formula	space group	measured	method	remark	result
MgMnF6	Fm-3m	-	PBE	-	largest atom-resolved magnetic moment 2.34 Bohr magnetons; spontaneous magnetization 0.00 T; FM stabilisation energy against the most favourable competing order -3 meV per magnetic atom
K2O3(ClO4)	Pmn21	-	r²SCAN	the magnetic order is undecided	largest atom-resolved magnetic moment 0.31 Bohr magnetons; spontaneous magnetization 0.07 T; FM stabilisation energy against the most favourable competing order 0.0 meV per magnetic atom
Cs2CuF4	Cmce	-	r²SCAN+rVV10	-	largest atom-resolved magnetic moment 0.76 Bohr magnetons; spontaneous magnetization 0.09 T; FM stabilisation energy against the most favourable competing order 0.0 meV per magnetic atom
cubic strontium ferrate(IV)	-	ordered moment = 2.7 μB (perovskite, for Fe, 77 K, helical spin structure), saturation moment per atom = 0.7 μB (in a saturating field, 4 K, pulsed-field magnetization along [111])	r²SCAN+U	-	largest atom-resolved magnetic moment 3.50 Bohr magnetons; spontaneous magnetization 0.82 T; absolute spin polarisation at the Fermi level 97 %
MnCrN2	I-42d	-	r²SCAN+rVV10	-	largest atom-resolved magnetic moment 3.26 Bohr magnetons; spontaneous magnetization 0.00 T; FM stabilisation energy against the most favourable competing order -129 meV per magnetic atom
La2MnVO6	P21/c	-	r²SCAN	-	largest atom-resolved magnetic moment 3.93 Bohr magnetons; spontaneous magnetization 0.57 T; FM stabilisation energy against the most favourable competing order 1 meV per magnetic atom
NaMnF3	Pnma	-	r²SCAN+U	-	largest atom-resolved magnetic moment 4.25 Bohr magnetons; spontaneous magnetization 0.00 T; FM stabilisation energy against the most favourable competing order -22 meV per magnetic atom
FeNb2O6	P1	FeNb2O6 (Pbcn): ordered moment = 3.87 μB (for Fe, 4.2 K)	r²SCAN+U	-	largest atom-resolved magnetic moment 3.40 Bohr magnetons; spontaneous magnetization 0.00 T; FM stabilisation energy against the most favourable competing order -2 meV per magnetic atom
LiOsWO6	R3	-	r²SCAN+rVV10	-	largest atom-resolved magnetic moment 1.13 Bohr magnetons; spontaneous magnetization 0.00 T; FM stabilisation energy against the most favourable competing order -156 meV per magnetic atom
TiMn6Ge6	Immm	-	PBE	-	largest atom-resolved magnetic moment 2.08 Bohr magnetons; spontaneous magnetization 0.78 T; absolute spin polarisation at the Fermi level 16 %; FM stabilisation energy against the most favourable competing order 42 meV per magnetic atom
CeMg2Si2	P4/mmm	-	r²SCAN	-	largest atom-resolved magnetic moment 0.91 Bohr magnetons; spontaneous magnetization 0.00 T; absolute spin polarisation at the Fermi level 0.0 %; FM stabilisation energy against the most favourable competing order -13 meV per magnetic atom
FeGaRh2O6	P-6m2	-	r²SCAN+U	-	largest atom-resolved magnetic moment 3.69 Bohr magnetons; spontaneous magnetization 0.00 T; FM stabilisation energy against the most favourable competing order -275 meV per magnetic atom
Co3Al3Cr2O12	P21	-	r²SCAN+U	the magnetic order is undecided	largest atom-resolved magnetic moment 2.52 Bohr magnetons; spontaneous magnetization 0.00 T; FM stabilisation energy against the most favourable competing order -58 meV per magnetic atom
TlWCl6	P42/mmc	-	r²SCAN+U+rVV10	the magnetic order is undecided	largest atom-resolved magnetic moment 0.63 Bohr magnetons; spontaneous magnetization 0.05 T; FM stabilisation energy against the most favourable competing order 0.0 meV per magnetic atom
Fe2Be	I4/mcm	-	r²SCAN	-	largest atom-resolved magnetic moment 2.67 Bohr magnetons; spontaneous magnetization 1.87 T; absolute spin polarisation at the Fermi level 34 %; FM stabilisation energy against the most favourable competing order 179 meV per magnetic atom
NiMn2Cr2Se6	P-3m1	-	r²SCAN+rVV10	the magnetic order is undecided	largest atom-resolved magnetic moment 4.29 Bohr magnetons; spontaneous magnetization 0.77 T; absolute spin polarisation at the Fermi level 100 %
ordered W0.5Mo0.5F3	P21/c	-	r²SCAN+U	-	largest atom-resolved magnetic moment 1.75 Bohr magnetons; spontaneous magnetization 0.00 T; FM stabilisation energy against the most favourable competing order -12 meV per magnetic atom
Li5Yb2PbBi2	I4mm	-	r²SCAN+rVV10	the magnetic order is undecided	largest atom-resolved magnetic moment 0.19 Bohr magnetons; spontaneous magnetization 0.00 T; absolute spin polarisation at the Fermi level 0.0 %; FM stabilisation energy against the most favourable competing order -1 meV per magnetic atom
Ti2TaNb	F-43m	-	PBE	-	largest atom-resolved magnetic moment 0.52 Bohr magnetons; spontaneous magnetization 0.22 T; absolute spin polarisation at the Fermi level 9 %
MnI2 (manganous iodide)	Pnnm	MnI2 (CdI2 type, P-3m1): ordered moment = 4.6 μB (for Mn, helimagnetic phase)	r²SCAN+U	-	largest atom-resolved magnetic moment 4.64 Bohr magnetons; spontaneous magnetization 0.00 T; FM stabilisation energy against the most favourable competing order -8 meV per magnetic atom
ZnMn4S5	R3m	-	r²SCAN+rVV10	-	largest atom-resolved magnetic moment 4.10 Bohr magnetons; spontaneous magnetization 0.00 T; FM stabilisation energy against the most favourable competing order -188 meV per magnetic atom
FeRh3PdAl3	R-3m	-	r²SCAN	-	largest atom-resolved magnetic moment 3.29 Bohr magnetons; spontaneous magnetization 0.00 T; absolute spin polarisation at the Fermi level 0.0 %; FM stabilisation energy against the most favourable competing order -58.7 meV per magnetic atom
Ba2MnFeO6	C2	-	r²SCAN+U	-	largest atom-resolved magnetic moment 3.31 Bohr magnetons; spontaneous magnetization 0.00 T; FM stabilisation energy against the most favourable competing order -27 meV per magnetic atom
NpOF3	R3m	-	r²SCAN+D4	the magnetic order is undecided	largest atom-resolved magnetic moment 1.54 Bohr magnetons; spontaneous magnetization 0.29 T; FM stabilisation energy against the most favourable competing order 0.0 meV per magnetic atom
Y5Fe2O12	C2/m	-	r²SCAN+U	-	largest atom-resolved magnetic moment 3.08 Bohr magnetons; spontaneous magnetization 0.34 T; absolute spin polarisation at the Fermi level 100 %; FM stabilisation energy against the most favourable competing order 11 meV per magnetic atom
KRuF6 (potassium hexafluororuthenate(V))	R-3m	-	r²SCAN	-	largest atom-resolved magnetic moment 1.62 Bohr magnetons; spontaneous magnetization 0.00 T; FM stabilisation energy against the most favourable competing order -3 meV per magnetic atom
Fe2Co3	R-3m	-	r²SCAN	-	largest atom-resolved magnetic moment 2.98 Bohr magnetons; spontaneous magnetization 2.34 T; absolute spin polarisation at the Fermi level 48 %; FM stabilisation energy against the most favourable competing order 194 meV per magnetic atom
CsFeO2	Ima2	CsFeO2 (Pbca): ordered moment = 3.9 μB (for Fe, neutron powder diffraction)	HSE06	-	largest atom-resolved magnetic moment 3.71 Bohr magnetons; spontaneous magnetization 0.00 T; FM stabilisation energy against the most favourable competing order -343 meV per magnetic atom
BeAlCrO4	Pnma	-	r²SCAN+U	-	largest atom-resolved magnetic moment 2.39 Bohr magnetons; spontaneous magnetization 0.00 T; FM stabilisation energy against the most favourable competing order -65 meV per magnetic atom
GdMg7	Fm-3m	-	r²SCAN	-	largest atom-resolved magnetic moment 7.77 Bohr magnetons; spontaneous magnetization 0.56 T; absolute spin polarisation at the Fermi level 39 %; FM stabilisation energy against the most favourable competing order 171 meV per magnetic atom
BaFeSi	P63/mmc	-	r²SCAN	-	largest atom-resolved magnetic moment 2.94 Bohr magnetons; spontaneous magnetization 0.00 T; FM stabilisation energy against the most favourable competing order -128 meV per magnetic atom
K2FeSiO4	Pc	-	r²SCAN+U	-	largest atom-resolved magnetic moment 3.33 Bohr magnetons; spontaneous magnetization 0.00 T; FM stabilisation energy against the most favourable competing order -1 meV per magnetic atom